{"formula": "zinc-blende gallium nitride", "sg": "No. 216", "xc": "PBE", "volume [Å³/atom]": 12.2, "experiment": "GaN (P63mc): volume 11.52 Å³/atom (diffraction)"}
{"formula": "ordered Cd0.25Hg0.25Zn0.5S", "sg": "No. 156", "case": "periodic 1/1 multilayer", "xc": "PET-MAD-S 1.6+D3(BJ) (machine-learned potential)", "formation energy [eV/atom]": -0.77}
{"formula": "MgCdHg4Se6", "sg": "No. 5", "case": "periodic 2/2 multilayer", "xc": "PBEsol", "volume [Å³/atom]": 24.9}
{"formula": "Mg2Zn2S2SeTe", "sg": "P1", "case": "2 + 2 superlattice", "xc": "HSE06@PBE", "theoretical band gap [eV]": 2.26}
{"formula": "ordered Sr0.5Ca0.5H2", "sg": "No. 123", "case": "periodic 1/1 multilayer", "xc": "PBE+D3(BJ)", "remark": "doubtful: the gap is so narrow that the bands may be inverted", "hole mass (harmonic mean over directions) [m_e]": 0.295}
{"formula": "GaAlNAs", "sg": "No. 156", "xc": "PBE", "formation energy [eV/atom]": -0.23}
{"formula": "fcc cobalt", "xc": "r²SCAN", "density of states within about 0.4 eV of the Fermi level [states/eV per atom]": 0.725, "spin polarisation near the Fermi level [%]": -65.44, "largest spin moment on one atom [μB]": 1.911, "experiment": "Co (cubic close-packed (fcc), nanocrystalline, Fm-3m): ordered moment 1.8 μB (film, 21.6 nm, for Co, 300 K, SQUID magnetometry)"}
{"formula": "indium monotelluride", "case": "freestanding sheet, 2L, θ = 180°, Te-over-hollow registry", "xc": "r2SCAN+D3(BJ)", "electron affinity [eV]": 3.86}
{"formula": "tungsten diselenide", "case": "freestanding sheet", "xc": "LDA", "formation energy [eV/atom]": -0.56}
{"formula": "TiTaRu2", "sg": "No. 123", "xc": "PBE", "remark": "doubtful", "density of states within about 0.4 eV of the Fermi level [states/eV per atom]": 0.763}
{"formula": "indium monosulfide", "case": "freestanding sheet, double layer, interlayer rotation 180°, S at the In top site", "xc": "PBE+D3(BJ)", "lattice constant a [Å]": 3.874, "mean distance to the nearest neighbour [Å]": 2.534, "height between the outermost atoms [Å]": 13.29, "spacing of the two layers' centres [Å]": 8.107}
{"formula": "BiSbS3", "case": "freestanding sheet, bilayer, one layer rotated by 180°, S directly above S", "xc": "HSEsol", "theoretical band gap [eV]": 1.20}